First-principles data

[r2SCAN] paraelectric TaLiO₃: volume = 10.6 Å³/atom; vs observed: TaLiO3 (R3c): volume 10.57 Å³/atom (293 K, diffraction)
[r2SCAN+rVV10] NH₄NaPO₃F·H₂O (space group Pc): volume = 9.2 Å³/atom; vs observed: volume 9.63 Å³/atom (299 K, diffraction)